First-principles data

Calculations on ScHf<sub>3</sub>C<sub>4</sub> in Pm-3m with anisotropic Eliashberg theory in r²SCAN yield an anisotropic Eliashberg T<sub>c</sub> (r2SCAN) of 0.0 K.
With anisotropic Eliashberg theory in r²SCAN, we obtain for Ti<sub>8</sub>C<sub>2</sub>N in C2/m an anisotropic Eliashberg T<sub>c</sub> (r2SCAN) of 0.4 K.
With anisotropic Eliashberg theory in r²SCAN, we obtain for Hf4TeS in P63/mmc an anisotropic Eliashberg T<sub>c</sub> (r2SCAN) of 0.0 K.
Calculations on Fr<sub>2</sub>Cs<sub>2</sub>Se in R-3m with anisotropic Eliashberg theory in r²SCAN yield an anisotropic Eliashberg T<sub>c</sub> (r2SCAN) of 0.0 K.
Calculations on Sc3TiB8 in P6/mmm with anisotropic Eliashberg theory in r²SCAN yield an anisotropic Eliashberg T<sub>c</sub> (r2SCAN) of 0.0 K.
With anisotropic Eliashberg theory in r²SCAN, we obtain for HfTi<sub>2</sub>TaN<sub>4</sub> in P-6m2 an anisotropic Eliashberg T<sub>c</sub> (r2SCAN) of 6.6 K.
With anisotropic Eliashberg theory in r²SCAN, we obtain for Zr<sub>6</sub>N<sub>5</sub> in R-3m an anisotropic Eliashberg T<sub>c</sub> (r2SCAN) of 5.1 K.
Experimentally, Nb3Os (Pm-3n) has a superconducting temperature of 1.05 K. Calculations on A15 Nb<sub>3</sub>Os in Pm-3n with anisotropic Eliashberg theory in r²SCAN yield an anisotropic Eliashberg T<sub>c</sub> (r2SCAN) of 1.8 K.
Experiment gives ScRe2 (P63/mmc) a superconducting temperature of 4.2 K (MgZn2 type). Calculations on ScRe<sub>2</sub> in P6<sub>3</sub>/mmc with anisotropic Eliashberg theory in r²SCAN yield an anisotropic Eliashberg T<sub>c</sub> (r2SCAN) of 3.8 K.
Calculations on Ti<sub>2</sub>Nb<sub>2</sub>In in I4/mmm with anisotropic Eliashberg theory in r²SCAN yield an anisotropic Eliashberg T<sub>c</sub> (r2SCAN) of 2.9 K.
Calculations on Ho<sub>2</sub>Cu<sub>2</sub>In in P4/mbm with anisotropic Eliashberg theory in r²SCAN yield an anisotropic Eliashberg T<sub>c</sub> (r2SCAN) of 1.5 K.
With anisotropic Eliashberg theory in r²SCAN, we obtain for PdPb<sub>2</sub>Bi<sub>2</sub> in P4/nmm an anisotropic Eliashberg T<sub>c</sub> (r2SCAN) of 6.0 K.
Experimentally, Nb2Ge (phase not stated) has a superconducting temperature of 1.9 K. With anisotropic Eliashberg theory in r²SCAN, we obtain for Nb<sub>2</sub>Ge in Cmce an anisotropic Eliashberg T<sub>c</sub> (r2SCAN) of 6.9 K.
With anisotropic Eliashberg theory in r²SCAN, we obtain for CuBe<sub>3</sub>Al<sub>2</sub> in P6<sub>3</sub>/mmc an anisotropic Eliashberg T<sub>c</sub> (r2SCAN) of 0.6 K.
Calculations on ZrNb<sub>2</sub>SnH<sub>6</sub> in I4/mmm with anisotropic Eliashberg theory in r²SCAN yield an anisotropic Eliashberg T<sub>c</sub> (r2SCAN) of 5.2 K.
Calculations on Ti<sub>7</sub>NbN<sub>8</sub> in Fm-3m with anisotropic Eliashberg theory in r²SCAN yield an anisotropic Eliashberg T<sub>c</sub> (r2SCAN) of 19.0 K.